{"compound": "Bi₂Sc₆SbS₃", "space_group": "C2/m", "method": "LDA (VWN)", "average DOS within approximately ±0.4 eV of the Fermi level [states/eV per atom]": 0.521}
{"compound": "Ga7N3Sb4", "space_group": "R3", "method": "GGA-PBEsol", "average DOS within approximately ±0.4 eV of the Fermi level [states/eV per atom]": 0.187}
{"compound": "PtNb₄", "space_group": "C2/m", "method": "GGA-PBEsol", "average DOS within approximately ±0.4 eV of the Fermi level [states/eV per atom]": 0.841}
{"compound": "Zn₃FeTa₂", "space_group": "R-3m", "system": "fixed Zr₂FeZn₃ cell", "method": "r²SCAN", "average DOS within approximately ±0.4 eV of the Fermi level [states/eV per atom]": 0.721, "largest local magnetic moment (spin contribution) [Bohr magnetons]": 2.827}
{"compound": "Ga₄Mn", "space_group": "Im-3m", "experimental value": "ordered moment 0.8 μB (for Mn, at 1.5 K, by neutron powder diffraction, on a polycrystal)", "method": "LDA+SOC", "average DOS within approximately ±0.4 eV of the Fermi level [states/eV per atom]": 0.517, "largest local magnetic moment (spin contribution) [Bohr magnetons]": 0.896, "highest atom-resolved orbital moment mL in absolute value [Bohr magnetons]": 0.005}
{"compound": "Ga₄Mo₂Ti₅Hf", "space_group": "C2/m", "system": "+2.4% biaxial strain parallel to (001)", "method": "BLYP", "average DOS within approximately ±0.4 eV of the Fermi level [states/eV per atom]": 0.688}
{"compound": "MoNbTi₂N₂", "space_group": "P4mm", "method": "r2SCAN+D3(BJ)", "average DOS within approximately ±0.4 eV of the Fermi level [states/eV per atom]": 0.503}
{"compound": "Ag2P", "space_group": "Fm-3m", "method": "r2SCAN+SOC", "average DOS within approximately ±0.4 eV of the Fermi level [states/eV per atom]": 0.428}
{"compound": "Ni₉Mo₂Ti", "space_group": "Fmmm", "method": "r2SCAN+rVV10", "average DOS within approximately ±0.4 eV of the Fermi level [states/eV per atom]": 0.642}
{"compound": "InScSr", "space_group": "P4/nmm", "method": "r²SCAN", "average DOS within approximately ±0.4 eV of the Fermi level [states/eV per atom]": 0.625}
{"compound": "Rh₂RuCuTa₈", "space_group": "I4/mmm", "method": "r²SCAN", "average DOS within approximately ±0.4 eV of the Fermi level [states/eV per atom]": 0.835}
{"compound": "Ni₅CoRu₄", "space_group": "P2/m", "method": "GGA-PBEsol", "average DOS within approximately ±0.4 eV of the Fermi level [states/eV per atom]": 1.381, "spin polarization P close to the Fermi level [%]": -29.57, "isotropic shear modulus μ (Hill approximation) [GPa]": 121.2, "VRH Young's modulus [GPa]": 314.7, "ω_max(Γ) of the simulation cell [1/cm]": 282.2, "largest local magnetic moment (spin contribution) [Bohr magnetons]": 1.806}
{"compound": "AuAgV₁₀", "space_group": "C2/m", "method": "HSE", "average DOS within approximately ±0.4 eV of the Fermi level [states/eV per atom]": 0.800}
{"compound": "BiNb₂Ta₃", "space_group": "Cmmm", "method": "HSE", "average DOS within approximately ±0.4 eV of the Fermi level [states/eV per atom]": 0.514, "ω_max(Γ) of the simulation cell [1/cm]": 234.5, "Nb₅Bi–Ta₅Bi mixing energy (Cmmm endmembers as reference) [meV/atom]": 6.385}
{"compound": "AgPd", "space_group": "Pmma", "method": "vdW-DF3-opt1", "average DOS within approximately ±0.4 eV of the Fermi level [states/eV per atom]": 0.633}
{"compound": "Ni₂La₂Ca", "space_group": "P2/m", "method": "OFR2", "average DOS within approximately ±0.4 eV of the Fermi level [states/eV per atom]": 0.858}